First-principles data

With HISS, we obtain for W5Ag (Cmmm) (-1% biaxial strain in the (001) plane) a theoretical bandgap energy of 0.00 eV.
With PET-OMat-S+D3(BJ) (machine-learned potential), we obtain for CdI2-type SiS<sub>2</sub> (P-3m1, trigonal) (-0.5% [11-20] uniaxial strain) an energy difference ΔE with respect to the unstrained lattice of 0.252 meV atom⁻¹ and a uniaxial tensile stress (negative in compression) of -0.895 GPa.
With HISS, we obtain for BaSrCdSb<sub>2</sub> (Cmc2<sub>1</sub>, orthorhombic) a theoretical smallest direct gap of 1.380 eV and a harmonic mean of the directional hole effective masses of 0.262 mₑ.
With DFT-PBEsol, we obtain for LaYAl<sub>2</sub> (Amm2, orthorhombic) a softest optical mode frequency at q = 0 (negative if unstable) of 99.03 cm-1, a λ<sub>e</sub>-ph of 0.454 and a conduction-electron mean free path at 300 K of 2.795 nm.
With rVV10, we obtain for WSnPtS<sub>6</sub> (Cm, monoclinic) a bulk modulus B of 36 GPa.
Calculations on Ga<sub>2</sub>Al<sub>2</sub>P<sub>3</sub>Sb (R3m, rhombohedral) with DFT-PBEsol yield a formation enthalpy of -0.32 eV per atom.
Calculations on VPd2Zn (Fmmm) with DFT-r2SCAN yield an electronic DOS in a window of about ±0.4 eV centered on the Fermi energy of 0.664 states/eV per atom, a highest Γ-point phonon frequency of the simulation cell of 242.9 cm-1 and a maximum atom-resolved spin moment of 2.149 Bohr magnetons.
With DFT-PBEsol, we obtain for CaAuSi (P4/nmm, tetragonal) a volume per atom of 21.1 A^3/atom.
Calculations on SbInS<sub>3</sub> (R3c, rhombohedral) with DFT-r2SCAN yield a direction-averaged optical dielectric constant of 8.623 and a n<sub>avg</sub> (long-wavelength limit, mean over directions) of 2.937.
Calculations on Ga3AlNAs3 (Pm) (+1% biaxial strain in the (001) plane, other dimensions held) with optB86b-vdW yield an energy difference ΔE with respect to the unstrained lattice of 2.212 meV atom⁻¹ and a mean in-plane stress σ<sub>∥</sub> (positive = tensile) of 1.882 GPa.
Calculations on Ba<sub>3</sub>SrNb<sub>2</sub>O<sub>9</sub> (P-3m1, trigonal) (+3% [11-20] uniaxial strain, lateral dimensions fixed) with evGW0@r²SCAN yield a theoretical smallest direct gap of 4.843 eV.
With DFT-r2SCAN, we obtain for SrMg4 (Fmmm) a unit-cell edge length a of 6.588 Å, a b lattice parameter of 6.595 Å, a unit-cell edge length c of 13.75 Å, a density ρ of 2.056 g/cm³, a mean nearest-neighbour distance of 3.120 Å and an avg. distance from Mg to its 4 NNs of 3.034 Å.
Calculations on HfO2 (P42/nmc) (-1.2% biaxial strain in the (001) plane) with DFT-r2SCAN yield a volume per atom of 10.7 A^3/atom. Experimentally, unstrained HfO2 (P21/c) has a volume of 11.53 Å³/atom (diffraction).
With DD-RSH-CAM+SOC, we obtain for RbTlSn<sub>2</sub>Cl<sub>6</sub> (R3, rhombohedral) a theoretical bandgap energy of 3.72 eV.
Calculations on Ba<sub>4</sub>As<sub>2</sub>HBr (R-3m, rhombohedral) with r²SCAN+D4 yield a softest optical mode frequency at q = 0 (negative if unstable) of 34.31 cm-1, a direction-averaged optical dielectric constant of 5.830 and a n<sub>avg</sub> (long-wavelength limit, mean over directions) of 2.415.
With OFR2, we obtain for Sr<sub>2</sub>Y (R-3m, rhombohedral) (remark: doubtful: it includes the strain energy of another functional's geometry) a formation enthalpy of 0.21 eV per atom.
With vdW-DF3-opt2, we obtain for Cu5Si (P-62m) an electronic DOS in a window of about ±0.2 eV centered on the Fermi energy of 0.314 states/eV per atom.
Calculations on In<sub>2</sub>GeSTe<sub>2</sub> (P3m1, trigonal) with AM05 yield an electronic DOS in a window of about ±0.2 eV centered on the Fermi energy of 0.414 states/eV per atom.
With DFT-r2SCAN, we obtain for BaCa<sub>2</sub>P<sub>2</sub> (P-3m1, trigonal) a formation enthalpy of -1.35 eV per atom.
Calculations on CsRbGeCl4 (I4mm) with DFT-PBEsol yield a volume per atom of 31.8 A^3/atom.
Calculations on ZrNbGe (I4/mmm, tetragonal) with DFT-r2SCAN yield an electronic DOS in a window of about ±0.4 eV centered on the Fermi energy of 0.509 states/eV per atom and a highest Γ-point phonon frequency of the simulation cell of 288.7 cm-1.
With DFT-HSE06, we obtain for Mg<sub>2</sub>ZrRh<sub>4</sub>Ge (P4/mmm, tetragonal) a bulk modulus B of 175 GPa.
Calculations on Nb<sub>2</sub>AlMo (P4/mmm, tetragonal) with DFT-PBEsol yield a ⟨ρλ⟩ (orientational average) of 10.82 10⁻¹⁶ Ω m², an in-plane ρ<sub>0</sub> × λ (⊥ c) of 9.684 10⁻¹⁶ Ω m², a ρ × λ parallel to the c axis of 14.14 10⁻¹⁶ Ω m², a Poisson's ratio (Voigt–Reuss–Hill average) of 0.334, a longitudinal wave speed c<sub>L</sub> in a polycrystal of 5.934 km s⁻¹ and a polycrystalline shear wave velocity of 2.963 km s⁻¹.
With optB86b-vdW, we obtain for Al₄GaInP₂As₄ (No. 8) (remark: doubtful) an electron effective mass of 0.33 mₑ.